CoMo2Sb2O10 [C2/c]; HSE06; computed least direct gap: 2.99 eV; computed band gap with spin-orbit coupling: 2.95 eV
monoclinic Bi2OS2 [C2/m, no. 12]; GW (G0W0 from r2SCAN); computed least direct gap: 2.27 eV; quasiparticle weight at valence top: 0.75; quasiparticle weight at conduction bottom: 0.79; computed band gap with spin-orbit coupling: 1.71 eV; computed least direct gap with spin-orbit coupling: 1.79 eV; vs measured: Bi2OS2 (tetragonal layered, CeOBiS2 type, P4/nmm): band gap = 0.99 eV (powder, diffuse reflectance); Bi2OS2 (P4/nmm): optical gap = 0.99 eV (from a Tauc plot that assumes a direct transition, at an unstated temperature, by diffuse reflectance, on a powder)
SrCa2(TeO3)3 [P21]; HSE06; computed least direct gap: 4.61 eV; computed band gap with spin-orbit coupling: 4.61 eV; computed least direct gap with spin-orbit coupling: 4.61 eV
trigonal AcFeO6Te [P-31c, no. 163]; HSE06; computed least direct gap: 3.82 eV; computed band gap with spin-orbit coupling: 3.73 eV
orthorhombic CoGd2O5Ra [Immm, no. 71]; r2SCAN+U; computed least direct gap: 2.66 eV; computed band gap with spin-orbit coupling: 2.67 eV
monoclinic ordered SnSe0.25S0.75 [Pm, no. 6]; HSE06; computed least direct gap: 1.44 eV; computed band gap with spin-orbit coupling: 1.00 eV; computed least direct gap with spin-orbit coupling: 1.40 eV; vs measured: SnSe0.25S0.75 (alloy, orthorhombic, Pnma): smallest direct gap = 1.2 eV (film, UV-Vis transmission)
monoclinic MnO7Sc3 [P21, no. 4]; HSE06; computed least direct gap: 1.78 eV
Zn2PI [I-42d]; HSE06; computed least direct gap: 2.90 eV; computed band gap with spin-orbit coupling: 2.74 eV; computed least direct gap with spin-orbit coupling: 2.74 eV